Simulation summary

When Pb3Hf2ZrO9 (P4/mmm) is calculated with SevenNet-l3i5 (machine-learned potential), the lowest q = 0 optical phonon frequency ν_opt (minus sign if imaginary) is -119.6 cm^-1.
We ran MACE-MPA-0 (machine-learned potential) on V2MnSi (Fm-3m) and found that its mean atomic volume is 12.0 Å3/atom.
We ran HSE06@PBE on ordered W0.5Mo0.5SSe (P-6m2) (-4.5% biaxial strain in the (0001) plane, other dimensions held) and found that its computed band-gap energy is 1.23 eV. Experimentally, W0.5Mo0.5SSe (alloy, P63/mmc) has an optical gap of 1.74 eV (nanostructure, UV-Vis absorbance).
We ran HSE06@PBE on a sheet of Zn2PBr (+1.5% uniaxial strain along a shortest lattice vector) and found that its computed band-gap energy is 1.17 eV.
When ordered W0.5Mo0.5SeTe (P3m1) (+2.25% biaxial strain in the (0001) plane) is calculated with PET-MAD-S 1.6+D3(BJ) (machine-learned potential), the mean atomic volume is 23.6 Å3/atom.
When inverse spinel MgGa2O4 (Imma) (-2.4% uniaxial strain along [010], other dimensions held) is calculated with DFT (PBE), the strain energy is 6.170 meV per atom and the uniaxial normal stress (compression negative) is -7.985 GPa.
We ran MACE-MPA-0 (machine-learned potential) on NiFe2Co (I4/mmm) and found that its arithmetic mean of the Voigt and Reuss shear moduli is 54.58 GPa, its Hill-averaged Young's modulus is 146.0 GPa, its Poisson's ratio ν_H in the Hill approximation is 0.338, its speed of sound (longitudinal, polycrystalline) is 5.186 km s⁻¹, its isotropic aggregate V_S is 2.567 km s⁻¹ and its Θ_D (elastic) is 380.1 K.
When TmFe2In (Fm-3m) is calculated with PBE+U, the average DOS within approximately ±0.2 eV of the Fermi level is 2.311 states/eV per atom, the average v_F is 1.459 10⁵ m/s, the spin polarisation in the vicinity of the Fermi level is -76.48 % and the largest local magnetic moment (spin contribution) is 2.271 μB.
When Co3Pt2Cu3 (P-4m2) is calculated with EAM (force field), the mean atomic volume is 11.8 Å3/atom.
We ran revPBE on PdMn (P4/mmm) (remark: not the ground state) and found that its magnetic moment is 2.20 μ_B/atom.
We ran DFT (r2SCAN) on LaYAl2O6 (R32) (+3.6% uniaxial strain along [11-20]) and found that its a-axis lattice constant is 5.327 Å, its lattice parameter c is 12.86 Å, its mass density is 5.824 g cm⁻³, its average nearest-neighbor distance is 1.989 Å and its mean transverse normal strain is -0.708 %.
We ran HSE06@PBE on SnO (Cmc21) (at 6 GPa) and found that its computed smallest valence-to-conduction band gap at the same k-point is 1.916 eV. Experiment gives SnO (P4/nmm) at ambient pressure a smallest direct gap of 2.27 eV.
We ran MACE-MPA-0 (machine-learned potential) on Fe6CoPt (P4/mmm) (-3% uniaxial strain along [110]) and found that its mean atomic volume is 12.3 Å3/atom.
We ran PET-MAD-S 1.6 (machine-learned potential) on Ba4PbTi5O15 (P4/mmm) (+2.25% biaxial strain in the (001) plane) and found that its mean atomic volume is 13.0 Å3/atom.
When a freestanding sheet of Sc2SeTe2 (+1% uniaxial strain in its plane, at right angles to a shortest lattice vector) is calculated with DFT (PBE), the orientationally averaged effective hole mass (harmonic average) is 0.192 m0, the strain energy is 0.442 meV per atom and the in-plane uniaxial stress (+ tensile, − compressive) is 0.674 N/m.
When a sheet of InSbTe3 (on the lattice of BiSbTe3) is calculated with DFT (r2SCAN) (remark: doubtful), the IP is 5.15 eV.
When GaB4P5 (Cm) (+2.4% biaxial strain in the (001) plane) is calculated with PET-OMat-S (machine-learned potential), the strain energy is 13.48 meV per atom and the mean in-plane stress (negative in compression) is 6.510 GPa.
When LiPtGa2 (Fm-3m) is calculated with DFT-LDA, the average DOS within approximately ±0.2 eV of the Fermi level is 0.224 states/eV per atom and the average v_F is 10.79 10⁵ m/s.
We ran GLLB-SC on ZnGaAlO4 (Imma) (+2.4% biaxial strain in the (001) plane) and found that its conduction-band effective mass is 0.33 m0.
We ran PET-OMat-S (machine-learned potential) on NaCl-type CrTe and found that its mean atomic volume is 23.5 Å3/atom. Experiment gives CrTe (P63/mmc) a volume of 21.31 Å³/atom (diffraction).
When ordered PbSnSTe0.5Se0.5 (Pmm2) (+1% biaxial strain in the (001) plane) is calculated with WC, the computed band-gap energy is 0.00 eV.
We ran DFT (PBE) on RuVO4 (P-421m) and found that its mass density is 5.848 g cm⁻³, its average nearest-neighbor distance is 1.919 Å, its a-axis lattice constant is 4.662 Å, its lattice parameter c is 5.644 Å and its ⟨d⟩ from the Ru site to its 6 NNs is 2.004 Å.
We ran DFT (PBE) on TbTe (P-6m2) and found that its mean atomic volume is 31.3 Å3/atom. In experiments on TbTe (Fm-3m), the volume is 28.40 Å³/atom (diffraction).
We ran DFT (PBE) on PbPtHfO4 (I4mm) and found that its orientationally averaged effective hole mass (harmonic average) is 0.522 m0.